{"formula": "ordered As2Te0.5Se2.5", "sg": "P21, monoclinic", "xc": "HSE06", "theoretical direct gap E_g^dir [eV]": 2.06}
{"formula": "BaAl2S4", "sg": "Cccm", "xc": "HSE06", "theoretical direct gap E_g^dir [eV]": 4.82, "measured": "BaAl2S4 (cubic, Pa-3): band gap = 4.1 eV"}
{"formula": "BiHgO2Cl", "sg": "C2/c, monoclinic", "xc": "HSE06", "theoretical direct gap E_g^dir [eV]": 3.22}
{"formula": "zinc-blende BeTe", "xc": "HSE06", "theoretical direct gap E_g^dir [eV]": 4.48, "measured": "smallest direct gap = 4.1 eV (zinc blende, 300 K, optical reflection)"}
{"formula": "CuAlI4", "sg": "I-4, tetragonal", "xc": "HSE06", "theoretical direct gap E_g^dir [eV]": 3.93}
{"formula": "Co4P6N12S", "sg": "I-43m, cubic", "xc": "HSE06", "theoretical direct gap E_g^dir [eV]": 4.22}
{"formula": "CaAl2S4", "sg": "Fd-3m", "xc": "HSE06", "theoretical direct gap E_g^dir [eV]": 3.64, "measured": "CaAl2S4 (Fddd): band gap = 4.83 eV (single crystal, 13 K, optical absorption)"}
{"formula": "chalcopyrite CuInTe2", "xc": "HSE06", "theoretical direct gap E_g^dir [eV]": 1.02, "measured": "band gap = 0.95 eV (chalcopyrite, 298 K)"}
{"formula": "LaPoF", "sg": "P63/mmc, hexagonal", "xc": "HSE06", "theoretical direct gap E_g^dir [eV]": 1.27}
{"formula": "ordered Na0.5Li0.5AlO2", "sg": "R-3m, rhombohedral", "xc": "HSE06", "theoretical direct gap E_g^dir [eV]": 7.43, "mass density [g cm⁻³]": 3.54, "formation energy with respect to competing phases [meV/atom]": 27}
{"formula": "NbVO5", "sg": "Pnma", "xc": "HSE06", "theoretical direct gap E_g^dir [eV]": 3.31}
{"formula": "AcCuTe2", "sg": "P21/c, monoclinic", "xc": "HSE06", "theoretical direct gap E_g^dir [eV]": 1.46}
{"formula": "GeNF", "sg": "R-3m", "xc": "HSE06", "theoretical direct gap E_g^dir [eV]": 4.98}
{"formula": "Li2WS4", "sg": "I-42m", "xc": "HSE06", "theoretical direct gap E_g^dir [eV]": 2.98}
{"formula": "Cs4AuH3", "sg": "Im-3m", "xc": "HSE06", "theoretical direct gap E_g^dir [eV]": 2.15}
{"formula": "baddeleyite-type NbON", "xc": "HSE06", "theoretical direct gap E_g^dir [eV]": 2.88, "measured": "NbON (P21/c): optical gap = 2.1 eV (at an unstated temperature, on a film)"}